Within PET-OMat-S+D3(BJ) (machine-learned potential), GeSiC2 in P3m1 (+1% biaxial strain in the (0001) plane) is found to have an energy relative to the unstrained cell of 3.557 meV/atom and a mean in-plane stress, positive in tension of 5.038 GPa.

Experiment gives HfNiSn (F-43m) a volume of 18.77 Å³/atom (diffraction). Within r2SCAN, half-Heusler hafnium nickel tin is found to have a volume of 18.6 Å³ per atom.

Within PBEsol, InAu$_3$O$_2$ in Pmma, No. 51 is found to have a volume of 18.6 Å³ per atom.

Within PBE, MgZn$_2$O$_3$ in P3m1, No. 156 (+0.75% biaxial strain in the (0001) plane) is found to have a volume of 12.4 Å³ per atom.

In experiments on unstrained KCdSb (tetragonal, P4/nmm), a = 4.778, c = 8.277 Å (powder XRD). Within r2SCAN, KCdSb in P4/nmm, No. 129 (-0.75% uniaxial strain along [110]) is found to have a lattice constant a of 4.811 Å, a lattice constant c of 8.310 Å, a density of 4.718 g/cm³, a mean distance to the nearest neighbour of 3.169 Å, a shortest distance from Sb to its first shell of neighbours of 2.974 Å and a longest distance from Sb to its first shell of neighbours of 2.974 Å.

Within PBEsol, InAlO3 in Imma is found to have a volume of 10.0 Å³ per atom.

In experiments on HgBrI (alloy, Cmc21), the band gap is 2.7 eV (approximate absorption edge from UV-vis diffuse reflectance). Within PBE+D3(BJ), HgBrI in P-4m2, No. 115 is found to have a computed smallest direct gap of 0.861 eV.

In experiments on LiIrIn2 (Fm-3m), the volume is 16.88 Å³/atom (diffraction). Within PBE, LiIrIn$_2$ in Fm-3m, No. 225 is found to have a volume of 17.5 Å³ per atom.

Within PBEsol, Tl$_2$Ga$_2$SbBi$_3$ in Pm, No. 6 (on the lattice of In2Ga2SbBi3) is found to have a computed band gap of 0.00 eV.

Measurements on SrTiO3 (Pm-3m) at ambient pressure find a density of 5.13 g/cm³ (synthetic). strontium titanate in P4mm, No. 99 (at 20 GPa) was studied in PBEsol, where its lattice constant a equals 3.782 Å, its lattice constant c equals 3.782 Å, its density equals 5.632 g/cm³, its mean distance to the nearest neighbour equals 2.048 Å, its shortest distance from Sr to its first shell of neighbours equals 2.674 Å and its longest distance from Sr to its first shell of neighbours equals 2.674 Å.

Within LDA, Al$_3$B$_5$As$_8$ in Cm, No. 8 is found to have a computed band gap of 0.00 eV.

In experiments on Fe0.5Ni0.5 (alloy, Fm-3m), the ordered moment is 2.6 μB (for Fe, neutron diffraction and magnetometry). L10 NiFe was studied in revPBE, where its density of states within about 0.2 eV of the Fermi level equals 0.619 states/eV per atom, its mean Fermi velocity equals 4.721 10⁵ m/s, its spin polarisation near the Fermi level equals -31.77 % and its largest spin moment on one atom equals 2.586 μB.